First-principles data

PET-OMAD-S (machine-learned potential) predicts that In8PAs6Sb (Pmm2) has a shear modulus (Hill average) of 24.70 GPa and a Young's modulus (Hill average) of 64.05 GPa. MACE-MPA-0 (machine-learned potential) predicts that Hf5CN4 (R-3m) has a shear modulus (Hill average) of 150.4 GPa, a Young's modulus (Hill average) of 381.3 GPa, an elastic constant C11 of 474.5 GPa, an elastic constant C12 of 173.4 GPa, an elastic constant C13 of 182.3 GPa and an elastic constant C33 of 438.7 GPa. SevenNet-0 (machine-learned potential) predicts that InAl3As3Sb (Ima2) has a shear modulus (Hill average) of 22.86 GPa, a Young's modulus (Hill average) of 60.22 GPa, a Poisson's ratio (Hill average) of 0.317, a Vickers hardness (empirical estimate) of 3.452 GPa, a longitudinal speed of sound in a polycrystal of 4.483 km/s and a transverse speed of sound in a polycrystal of 2.319 km/s. PET-MAD-S 1.6 (machine-learned potential) predicts that Pb$_{2}$Zr$_{2}$N$_{3}$F$_{3}$ (Pmmm) has a shear modulus (Hill average) of 53.13 GPa, a Young's modulus (Hill average) of 139.6 GPa, a Poisson's ratio (Hill average) of 0.314, a longitudinal speed of sound in a polycrystal of 5.052 km/s, a transverse speed of sound in a polycrystal of 2.633 km/s and an elastic Debye temperature of 355.1 K. PET-OMAD-S (machine-learned potential) gives In6MoO12 (R-3) a shear modulus (Hill average) of 64.80 GPa, a Young's modulus (Hill average) of 171.0 GPa, an elastic constant C11 of 230.1 GPa, an elastic constant C12 of 113.9 GPa, an elastic constant C13 of 116.0 GPa and an elastic constant C33 of 271.5 GPa. PBEsol predicts that TiSnSi$_{8}$C$_{10}$ (R3m) has a shear modulus (Hill average) of 113.1 GPa, a Young's modulus (Hill average) of 286.1 GPa, an elastic constant C11 of 410.4 GPa, an elastic constant C12 of 114.9 GPa, an elastic constant C13 of 75.62 GPa and an elastic constant C33 of 472.9 GPa. When MgO (Fm-3m) is measured, the shear modulus is 131 GPa and the Poisson's ratio is 0.18 (295 K, Voigt-Reuss-Hill average of measured elastic constants). When MgO (phase not stated) is measured, the Young's modulus is 310 GPa (single crystal, 298 K, whisker, along whisker axis). PBEsol predicts that MgO (P42/mnm) has a shear modulus (Hill average) of 37.16 GPa, a Young's modulus (Hill average) of 100.5 GPa, an energy relative to the wurtzite structure of 26.42 meV/atom and a Poisson's ratio (Hill average) of 0.353. PBE gives Ag2GaAlO4 (P-3m1) a shear modulus (Hill average) of 52.75 GPa, a Young's modulus (Hill average) of 141.2 GPa, an elastic constant C13 of 65.41 GPa, an elastic constant C44 of 18.24 GPa and a Poisson's ratio (Hill average) of 0.338. EAM (force field) predicts that TiMo$_{3}$Fe$_{8}$ (P3m1) has a shear modulus (Hill average) of 84.54 GPa, a Young's modulus (Hill average) of 222.8 GPa, an elastic constant C11 of 330.5 GPa, an elastic constant C12 of 145.7 GPa, an elastic constant C13 of 140.5 GPa and an elastic constant C33 of 322.0 GPa. PET-OMAD-S (machine-learned potential) gives Zn$_{6}$HgTe$_{7}$ (R3m) a shear modulus (Hill average) of 20.28 GPa, a Young's modulus (Hill average) of 53.21 GPa, an elastic constant C11 of 77.92 GPa, an elastic constant C12 of 32.87 GPa, an elastic constant C13 of 28.74 GPa and an elastic constant C33 of 87.65 GPa. PET-OMat-S (machine-learned potential) predicts that Cs$_{3}$KAg$_{2}$Sb$_{2}$ (Pm) has a shear modulus (Hill average) of 5.38 GPa, a Young's modulus (Hill average) of 14.22 GPa, a Poisson's ratio (Hill average) of 0.323, a longitudinal speed of sound in a polycrystal of 2.152 km/s, a transverse speed of sound in a polycrystal of 1.102 km/s and an elastic Debye temperature of 105.7 K. PET-MAD-S 1.6 (machine-learned potential) predicts that In$_{2}$GaNAs$_{2}$ (Imm2) has a shear modulus (Hill average) of 35.12 GPa and a Young's modulus (Hill average) of 91.74 GPa.